First-principles data

Q: What does DD-PBE0 give for a neutral phosphorus vacancy (site 6 of 7) in Ga4B3P7 (space group Cm) (calculated in a cell of 42 atoms)?
A: The calculated largest Eg near the Fermi energy is 0.436 eV, the calculated energy of the lowest unoccupied state relative to the highest occupied state is 0.436 eV, the net magnetic moment of the simulation cell (spin only) is 1 μB and the largest on-site spin moment is 0.302 μB.

Task: estimate the B1WC result for ordered In0.5Ga0.5AlS2Se (space group Cm) (remark: doubtful: it includes the strain energy of another functional's geometry).
Answer: energy of mixing ΔE_mix (reference states: InAlS2Se and GaAlS2Se, both in space group Cmc21) 5.478 meV per atom

Q: What does HSE06 hybrid DFT give for a neutral molybdenum vacancy in TiMoB4 (space group P6/mmm) (24-atom host supercell, chemical potentials taken from the elemental phases) (remark: doubtful: it includes the strain energy of another functional's geometry)?
A: The defect formation energy is 0.85 eV.

Q: What does vdW-DF-cx give for ordered ZrCuGe0.5Si0.5Sb (space group P-4m2)?
A: The near-Fermi-level density of states (DOS, window half-width ≈ 0.4 eV) is 0.260 states/eV per atom.

Q: What does r2SCAN meta-GGA give for LiIrBi2O6 (space group R3)?
A: The cell parameter a is 5.601 Å and the c-axis lattice parameter is 13.94 Å.

Q: What does vdW-DF2 give for Sc substituting for Y (next to 6 N and 2 O) in YTaN2O (space group Pmc21) (1 in 8)?
A: The calculated largest Eg near the Fermi energy is 1.588 eV and the calculated energy of the lowest unoccupied state relative to the highest occupied state is 1.588 eV.
In experiments on undoped YTaN2O (alloy, Pnma), the band gap is 2.1 eV (diffuse reflectance).

Q: What does r2SCAN meta-GGA give for neutral antisite gallium on the gold sublattice in SrAu2ZnGa (space group I-4m2) (calculated in a cell of 25 atoms)?
A: The near-Fermi-level density of states (DOS, window half-width ≈ 0.4 eV) is 0.428 states/eV per atom.

Q: What does r2SCAN+SOC give for Pt2Pd2Sn (space group C2/m) (remark: doubtful: it includes the strain energy of another functional's geometry)?
A: The E_f is -0.32 eV atom⁻¹.

Q: What does vdW-DF give for a substitutional zinc impurity at the gold site in AuF2 (space group Cmce) (on 1 of 8 sublattice sites)?
A: The energy of substitution is -4.18 eV.

Q: What does r2SCAN meta-GGA give for a substitutional phosphorus impurity at the germanium site (site 2 of 2) in ordered Ge0.25Si0.75 (space group P31m) (16.7% P substitution)?
A: The cell parameter a is 6.698 Å, the c-axis lattice parameter is 6.333 Å, the average distance from the dopant site to its 4 nearest neighbors is 2.344 Å and the change in average atomic volume is -0.998 %.

Q: What does PET-OMAD-S (machine-learned potential) give for a neutral rhodium vacancy (site 1 of 3) in SrLa2Rh9 (space group R-3m) (36-atom host supercell, chemical potentials taken from the elemental phases)?
A: The defect formation energy is 1.21 eV.

Q: What does r2SCAN meta-GGA give for ZrP2O6F2 (space group P-3m1)?
A: The conduction-band effective mass is 1.14 m₀.